Calculated properties

Crystal & Symmetry & Case & experiment & Theory & Remark & Result \\
\hline
Ni5CuIn2 & R-3m & - & - & DFT-HSE06 & doubtful: it includes the strain energy of another functional's geometry & formation energy 0.0 eV per atom \\
GeSb2Te4 & R-3m & - & - & PET-OMat-S (machine-learned potential) & - & volume 30 Å³ per atom \\
Pt8Sn & I4/mmm & - & - & SG4 & - & formation energy -0.2 eV per atom \\
BaTaIrO6 & P312 & - & - & DFT-PBEsol & - & lowest optical phonon at the zone centre (negative if imaginary) 78.88 cm⁻¹ \\
CoPt & P-3m1 & - & CoPt (P4/mmm): ordered moment 1.7 μB (for Co, on a powder) & DFT-r2SCAN & - & density of states within about 0.2 eV of the Fermi level 0.714 states/eV per atom; mean Fermi velocity 4.794 10⁵ m/s; spin polarisation near the Fermi level -49.53 %; largest spin moment on one atom 2.074 μB \\
Mn2P & P6_3/mmc & - & - & TM & - & density of states within about 0.2 eV of the Fermi level 0.834 states/eV per atom \\
Sr4AgCu3 & Pmm2 & -1% uniaxial strain along [100] & - & BEEF-vdW & - & density of states within about 0.2 eV of the Fermi level 0.574 states/eV per atom \\
Ti2Ag3 & I4/mmm & 15 GPa & - & rMS-RPBEl & - & magnetic moment 0.4 μB per atom \\